Simulation summary

In experiments on As2S3 (monoclinic alpha (orpiment), P21/c), the band gap is 2.7 eV (optical absorption).
Q: What does B3LYP give for anorpiment (As2S3) [P-1]?
A: The calculated widest gap near the Fermi level is 2.938 eV and the calculated gap between filled and empty levels is 2.938 eV.

Q: What does PBEsol+DMFT give for a (110) film of FeCoAl2 (about 8 Å thick, with Ni for the outermost Co)?
A: The largest lasting moment of a d shell in the paramagnet is 1.509 μB, the largest instantaneous moment of a d shell is 2.078 μB and the mass enhancement of the quasiparticles is 2.682.

In the lab, NiTa2O6 (P42/mnm) shows an ordered moment of 1.6 μB (for Ni, 1.5 K, neutron powder diffraction).
Q: What does PBEsol give for trirutile-type NiTa2O6?
A: The largest spin moment on one atom is 1.539 μB.

Q: What does r2SCAN give for Sm2Fe2O3Se2 (100) [I4/mmm, No. 139] (3.9 Å thick layer)?
A: The density of states within about 0.2 eV of the Fermi level is 0.710 states/eV per atom, the spin polarisation near the Fermi level is 42.64 % and the largest spin moment on one atom is 5.030 μB.

Task: estimate the PBEsol result for Cd at the Ga position (Cd_Ga) in Mg2PdGa3 [P6_3/mmc, No. 194] (sublattice concentration 1/18).
Answer: substitution energy 0.42 eV

As measured, bulk ZnTa2O6 (Pbcn) has a band gap of 4.36 eV.
Task: estimate the GW (G0W0@r2SCAN) result for trirutile ZnTa2O6 (100) (4.7 Å thick layer).
Answer: calculated smallest direct gap 6.569 eV

Task: estimate the HSE06 result for WAlO4 (110) [C2/m, No. 12] (4.8 Å thick layer).
Answer: electron affinity 3.49 eV

Task: estimate the LDA result for Cd2OTe (110) [I-42d, No. 122] (4.1 Å thick layer).
Answer: electron affinity 4.16 eV